DFT results

MgAuCuGa (#216) by BLYP (remark: without LO-TO splitting) => top optical phonon 210 cm-1
Mn2C (#140) by HSE06 (remark: doubtful: it relaxed to a cell whose proportions differ from the given one's by over 8%; without LO-TO splitting) => top optical phonon 510 cm-1
Ag3TaSe2Te2 (#35) by PBEsol (remark: without LO-TO splitting) => top optical phonon 252 cm-1
Ag3As11 (#8) by r2SCAN (remark: without LO-TO splitting) => top optical phonon 271 cm-1
Hf2ZrRh (#123), uniaxial [110] strain of +0.8% by HSE06 (remark: without LO-TO splitting) => top optical phonon 184 cm-1
Na2WO4 (I-42m) by PBEsol (remark: without LO-TO splitting) => top optical phonon 923 cm-1; vs lab value: Na2WO4 (cubic spinel, Fd-3m): highest zone-centre phonon = 925 cm⁻¹ (powder, 300 K, Raman spectroscopy)
TiInSeS (R3m), on the lattice of ZrInSeS by PBEsol (remark: without LO-TO splitting) => top optical phonon 317 cm-1
Pb6ZnSe7 (#139) by PBEsol (remark: without LO-TO splitting) => top optical phonon 207 cm-1